r²SCAN predicts that B19 MoRh (100) (No. 51) (8.8 Å thick film) has a specific surface energy of 2.44 J/m². PBEsol predicts that the neutral Ni vacancy (VNi) in Pt3NiAl4 (No. 123) (32-atom simulation cell) has a density of states within about 0.4 eV of the Fermi energy of 0.387 states/eV per atom. PBEsol gives TaW3Al12 (Immm) a density of states within about 0.4 eV of the Fermi energy of 0.489 states/eV per atom and a ΔE_mix vs. I4/mmm TaAl3 and I4/mmm WAl3 of -4.917 meV atom⁻¹. HSE06 predicts that Co on the Sn site (CoSn) in ilmenite-type zinc tin trioxide (1 of 8 replaced) (remark: doubtful) has a calculated largest Eg near the Fermi energy of 2.129 eV. Measurements on undoped ZnSnO3 (R-3) find an optical gap of 3.7 eV (at an unstated temperature, by optical absorption). r²SCAN gives RuPtO4 (No. 14) an average volume per atom of 10.6 Å^3/atom. r²SCAN gives NbV4Pt5 (No. 123) a density of states within about 0.4 eV of the Fermi energy of 0.731 states/eV per atom. WC gives MgCu5 (100) (No. 12) (11.6 Å thick film) a WF of 4.25 eV. r2SCAN+rVV10 gives Ni on the Fe site (Ni_Fe) in V2MoFe (No. 123) (1 of 8 replaced) (remark: doubtful: the cells may be in different spin or electronic states, so their differences needn't come from the stated change) a density of states within about 0.4 eV of the Fermi energy of 0.683 states/eV per atom, a near-EF spin polarization of 3.71 %, a total spin moment per cell of 2.489 μ_B and a highest spin moment of any atom of 2.363 μ_B. MS2 gives Ge2Si7C3 (No. 8) (remark: doubtful: it includes the strain energy of another functional's geometry) a formation energy from the elements of 0.27 eV per atom. EV93 gives the neutral As vacancy (VAs) (site 1 of 2) in Ga5PAs2Sb2 (No. 1) (30-atom simulation cell) a calculated gap between the highest occupied and lowest unoccupied levels of 0.000 eV. r²SCAN gives Co on the Au site (CoAu) in NbAu2 (No. 191) (1 of 18 replaced) (remark: doubtful) a substitution energy of 0.53 eV. HSE06 predicts that Zr4PtGa3 (No. 123) has a density of states within about 0.4 eV of the Fermi energy of 0.531 states/eV per atom. PBEsol gives Ge on the Si site (GeSi) (next to 3 Fe) in Zr3FeSi3 (No. 12) (1 of 18 replaced) an a-axis lattice constant of 9.865 Å, a b of 3.836 Å, a unit-cell edge length c of 12.81 Å, an average distance from the dopant site to its 3 nearest neighbors of 2.315 Å and a volumetric strain based on volume per atom of 0.339 %. LDA predicts that Si3GeC2 (No. 36) has a me* of 0.30 m_e. PET-OMat-S (machine-learned potential) predicts that Ta2V6Pd (No. 71) has a formation energy from the elements of -0.06 eV per atom. r²SCAN gives Al on the Zn site (AlZn) in sodium zinc arsenate (NaZnAsO4) (No. 82) (1 of 5 replaced) an a-axis lattice constant of 5.067 Å, a unit-cell edge length c of 7.883 Å, an average distance from the dopant site to its 4 nearest neighbors of 1.758 Å and a volumetric strain based on volume per atom of 1.169 %. PBEsol gives Ag4AlInGa2S8 (No. 12) a formation energy from the elements of -0.47 eV per atom. PBEsol predicts that a neutral native H interstitial (H_i) in KHBr2 (No. 194) (32-atom simulation cell, with respect to the elemental phases) (remark: doubtful: two programs disagree under PBEsol) has a formation energy of 1.30 eV. r²SCAN gives the neutral Te vacancy (VTe) (site 1 of 2) in La8SnSb3Te4 (No. 166) (32-atom simulation cell, with respect to the elemental phases) a formation energy of 4.62 eV. rVV10 predicts that Bi6O3GeS5 (No. 67) (middle dopant pair) (remark: doubtful: the cells may differ in a second way, such as a distortion that only some of them made, so their differences needn't come from the stated change) has a pair binding energy (negative = bound) of -0.184 eV. r²SCAN predicts that the neutral Ni vacancy (VNi) (next to 6 Al and 4 Ni) in CaNi5Al7 (No. 44) (26-atom simulation cell) has a density of states within about 0.4 eV of the Fermi energy of 0.452 states/eV per atom. PBEsol gives a neutral S vacancy (site 1 of 7) in Pb3Bi2S6 (P-1) (44-atom cell, from the pure elements) a formation energy of 2.02 eV. HSE06 predicts that Mg2Pd (101) (No. 140) (4.2 Å thick film) (remark: doubtful) has a WF of 3.59 eV. HSE06 predicts that the (001) surface of Ba2SnBi2 (Immm) (15.3 Å film) has a WF of 1.29 eV.